Calculated properties

Au-Cu-Zn compound Au4Cu2Zn3, (001)-cut slab, roughly 12 angstroms thick, using the ordered phase's crystallographic axes, outermost gold atoms replaced by silver by DFT-PBEsol → mean nearest-neighbour distance 2.611 Å, separation of the outermost nuclei along the surface normal 9.653 Å, distance from a substituted site to the nearest host atom in the film 2.646 Å
palladium silicide (Pd13Si2) (No. 2), (010) surface plane, thickness t = 12.0 Å by DFT-PBEsol → N(E) within ~0.2 eV of E_F 0.839 states/eV per atom
RhAsP (No. 14) by PET-OMAD-S (machine-learned potential) → heat of formation -0.66 eV atom⁻¹
BaRhIrSn2 (P4/nmm) by DFT (LDA) → N(E) within ~0.2 eV of E_F 0.772 states/eV per atom
(100)-oriented ordered Mg0.5Zn0.5O surface (No. 115), thickness t = 14.6 Å by rigid-ion Morse (force field) → specific surface energy 1.28 J/m^2
Mg-Fe compound MgFe2 (No. 227), neutral missing iron atom, 24-atom supercell by DFT-HSE06 (remark: doubtful) → total spin magnetic moment of the cell 42.59 μB
magnesium cadmium zinc telluride (MgCd5ZnTe7) (No. 160), chlorine-for-tellurium substitution (site 5 of 7), sublattice concentration 1/21 by mBEEF (remark: doubtful: it includes the strain energy of another functional's geometry) → ΔE_sub 0.25 eV
Ca-Ir-Ga compound CaIrGa3 (No. 107) by DFT-r2SCAN → N(E) within ~0.4 eV of E_F 0.434 states/eV per atom
magnesium aluminum boride (Mg2Al3B10) (No. 191), gallium-for-aluminum substitution (site 1 of 2), doped with 8.33% gallium by DFT-PBEsol → N(E) within ~0.4 eV of E_F 0.112 states/eV per atom
zirconium copper germanide (Zr2CuGe4) (No. 63), silicon-for-germanium substitution (site 3 of 4), doped with 6.25% silicon by OFR2 → N(E) within ~0.4 eV of E_F 0.322 states/eV per atom
silver antimonide (AgSb3) (No. 166) by HISS → N(E) within ~0.4 eV of E_F 0.415 states/eV per atom
D019 Fe3Ga (P63/mmc), Ag substituting for Fe, 5.56% Ag by DFT-PBEsol → N(E) within ~0.4 eV of E_F 0.772 states/eV per atom, spin polarisation near the Fermi level -19.09 %, total spin magnetic moment of the cell 36.74 μB, maximum site-projected spin moment 2.295 μB
Ca-Mg-Cu compound CaMg2Cu2 (No. 139), neutral calcium on the magnesium site, 25-atom supercell by OFR2 → N(E) within ~0.4 eV of E_F 0.477 states/eV per atom
Ir-Co compound IrCo5 (No. 8), (010) surface plane, thickness t = 7.6 Å by DFT-HSE06 → N(E) within ~0.2 eV of E_F 0.269 states/eV per atom, spin polarisation near the Fermi level -22.94 %, maximum site-projected spin moment 2.158 μB
yttrium selenide (Y2Se3) (No. 15), (010) surface plane, thickness t = 12.0 Å by DFT-PBEsol → specific surface energy 0.48 J/m^2
nickel silicide (Ni2Si) (No. 189), aluminum-for-silicon substitution (11-fold site), sublattice concentration 1/9 by r2SCAN+rVV10 → ΔE_sub 0.34 eV
Fe-Ni compound Fe4Ni3 (No. 2), neutral missing nickel atom (site 2 of 3), 28-atom supercell by optB88-vdW → N(E) within ~0.4 eV of E_F 0.953 states/eV per atom, spin polarisation near the Fermi level -43.90 %, total spin magnetic moment of the cell 48.57 μB, maximum site-projected spin moment 2.687 μB
CuSiO3 (Pmma) by HSE06+D3(BJ) (remark: not the ground state) → theoretical VBM–CBM gap 3.80 eV; vs measured: CuSiO3 (dehydrated dioptase, R-3): band gap = 3.52 eV (powder, 300 K, UV-VIS reflectance)
GaAlBN3 (No. 9), neutral missing boron atom, 36-atom host supercell, chemical potentials taken from the elemental phases by optPBE-vdW (remark: doubtful: it includes the strain energy of another functional's geometry) → formation enthalpy 7.68 eV
Au-Ag-Sn compound Au3AgSn3 (No. 148), (0001) surface plane, thickness t = 11.5 Å by HISS → theoretical VBM–CBM gap 0.00 eV
LaScP2, (11-20) film, about 12 Å thick (on the ordered crystal's own axes) by DFT-PBEsol → theoretical VBM–CBM gap 0.00 eV
Ti-Ta-Bi compound Ti2TaBi (No. 123), (110) surface plane, thickness t = 4.9 Å by DFT-HSE06 (remark: doubtful: it includes the strain energy of another functional's geometry) → specific surface energy 1.36 J/m^2
iron aluminum germanide (Fe7Al4Ge6) (No. 229), manganese-for-iron substitution (6-fold site), sublattice concentration 1/14 by PBEsol+DMFT → maximum PM-phase persistent d-shell moment 1.898 μB, max. instantaneous d moment 2.519 μB
Mg2ZnO3 (P42/mmc), Hg substituting for Zn, 1 in 8 by OFR2 → theoretical widest DOS gap near the Fermi level E_F 1.761 eV, theoretical HOMO-LUMO gap 1.761 eV